## orthorhombic Ca3 Ge1 O1 (Imma, orthorhombic), neutral V_Ca center (11-fold site), 30 atoms per supercell, pure elements as reference
MACE-MPA-0 (machine-learned potential) results
energy of formation: 1.27 eV

## trigonal Hg2 S1 Se1 (P3m1, trigonal), (11-20) slab, thickness t = 6.5 Å
DFT-PBE results
ionization potential: 5.73 eV

## orthorhombic B1 Co1 Fe1 (Ima2, orthorhombic)
DFT-PBEsol results
magnetic moment: 0.96 μB/atom

## monoclinic Ge1 O8 Si3 (C2/m, monoclinic)
PBE0 results
calculated bandgap energy: 6.22 eV

## trigonal Al2 N1 P1 (P3m1, trigonal), neutral V_Al center (3-fold site), 36 atoms per supercell, pure elements as reference
DFT-PBEsol results
energy of formation: 2.95 eV

## EuGe2-type CaSi2, (11-20) slab, thickness t = 9.7 Å
DFT-PBE results
work function φ: 3.95 eV

## tetragonal Ag1 Bi1 Br2 Cs2 I4 (I4/mmm, tetragonal)
DFT-PBEsol results
heat of formation: -1.11 eV per atom

## Li2CuMoWO8 (P1), neutral Li vacancy (site 1 of 2), 26-atom cell, from the pure elements
DFT-r2SCAN results
energy of formation: 4.98 eV

## orthorhombic O4 Ta1 W1 (Cmmm, orthorhombic), (100) slab, thickness t = 3.5 Å
DFT-PBE results
mean density of states in a window of roughly ±0.2 eV centred on E_F: 0.636 states/eV per atom

## BeZn2S2Te (Imm2), (010) surface, 7.8 Å film
LAK results
remark: doubtful: it includes the strain energy of another functional's geometry
E_surf: 0.47 J/m²

## L10 NiZn (P4/mmm, tetragonal), neutral Ni_Zn center, biaxial ε_∥ = +3% on (001), 32 atoms/cell
DFT-PBE results
average outward movement of the atoms coordinating the defect site: -0.021 Å
maximum host-atom displacement: 0.055 Å

## tetragonal Ag2 Ni1 Sn1 (P4/nmm, tetragonal), neutral V_Ag center (13-fold site), 32 atoms per supercell, pure elements as reference
DFT-r2SCAN results
energy of formation: 0.48 eV

## rhombohedral Mg (R-3m, rhombohedral), (10-11) slab, thickness t = 11.0 Å
DFT-PBE results
mean density of states in a window of roughly ±0.2 eV centred on E_F: 0.436 states/eV per atom

## trigonal Cd3 Mg1 O6 Zn2 (P3m1, trigonal), neutral V_Cd center (site 3 of 3), 36 atoms per supercell, pure elements as reference
DFT-PBEsol results
remark: doubtful
energy of formation: 4.96 eV

## orthorhombic Hf1 V3 (Cmmm, orthorhombic)
DFT-PBE results
heat of formation: 0.18 eV per atom

## CaCo2O4 (Cmcm), H substituting for O (next to 4 Co), 1 in 24
DFT-r2SCAN results
remark: doubtful: it includes the strain energy of another functional's geometry
substitution energy E_sub: 3.52 eV

## C54 TiSi2 (Fddd), (100) surface, 6.0 Å film
DFT (LDA) results
work function φ: 4.23 eV
experiment: TiSi2 (Fddd): work function 3.95 eV

## orthorhombic C1 Hf2 Si1 (Imm2, orthorhombic), (100) slab, thickness t = 9.3 Å
rev-vdW-DF2 results
remark: doubtful: it includes the strain energy of another functional's geometry
E_surf: 2.00 J/m²

## trigonal Cu1 Ni1 Sb2 (P-3m1, trigonal), (10-10) slab, thickness t = 7.0 Å
AM05 results
mean density of states in a window of roughly ±0.2 eV centred on E_F: 0.568 states/eV per atom

## monoclinic Hf1 O8 Si2 Zr1 (Pm, monoclinic)
DFT-PBEsol results
remark: doubtful: it includes the strain energy of another functional's geometry
heat of formation: -3.09 eV per atom

## Al1 B1 N2, Ge_B center in a sheet, 1 of 8 replaced
RPBE results
remark: doubtful: it includes the strain energy of another functional's geometry
substitution energy E_sub: 3.23 eV

## Cd3HgSeTe3 (Cm)
Stillinger-Weber (force field) results
bulk modulus B: 45 GPa

## trigonal B6 N5 P1 (P31m, trigonal), C_P center, 16.7% C substitution
DFT-PBE results
calculated maximum bandgap in the neighbourhood of the Fermi energy: 3.559 eV
calculated HOMO-LUMO gap: 0.000 eV

## Hg2Zn3S4Se (R3m)
DFT-PBEsol results
remark: without LO-TO splitting
highest Γ-point phonon frequency: 330 cm-1

## ilmenite-type MgSnO3, Na_Mg center, 1 of 8 replaced
DFT-PBEsol results
total magnetization of the cell: 0.999 μB
maximum site-projected spin moment: 0.079 μB

## cubic ZnIn2S4 (Fd-3m), neutral S vacancy, 28-atom cell, from the pure elements
MACE-MPA-0 (machine-learned potential) results
energy of formation: 2.31 eV

## ZnSnSb2 (I-42d), (110) surface, 6.8 Å film
DFT-HSE06 results
calculated minimum direct band gap: 0.815 eV
experiment: bulk ZnSnSb2 (I-42d): band gap 0.4 eV

## tetragonal Co1 Ni2 Si6 (I4/mmm, tetragonal), (100) slab, thickness t = 5.7 Å
DFT-PBEsol results
mean density of states in a window of roughly ±0.2 eV centred on E_F: 0.535 states/eV per atom

## triclinic As3 Nb3 P1 Ta1 (P1, triclinic)
PET-MAD-S 1.6 (machine-learned potential) results
heat of formation: -0.82 eV per atom

## tetragonal Hf1 O8 Sn1 Zr2 (P-42m, tetragonal)
vdW-DF results
heat of formation: -3.09 eV per atom

## tetragonal Ag1 Ga2 Li1 Te4 (I-4, tetragonal), Mn_Ag center, 1 of 4 replaced
LDA+U results
remark: doubtful: the moment doesn't fit the electron count, so bands are partly filled on this k-mesh
total magnetization of the cell: 4.248 μB
maximum site-projected spin moment: 4.374 μB

## α-GeSe (Pnma), sheet, 1 layer
DFT (LDA) results
calculated bandgap energy: 1.14 eV
experiment: GeSe (Pnma): band gap 1.26 eV (nanostructure, 4 layers, diffuse reflectance)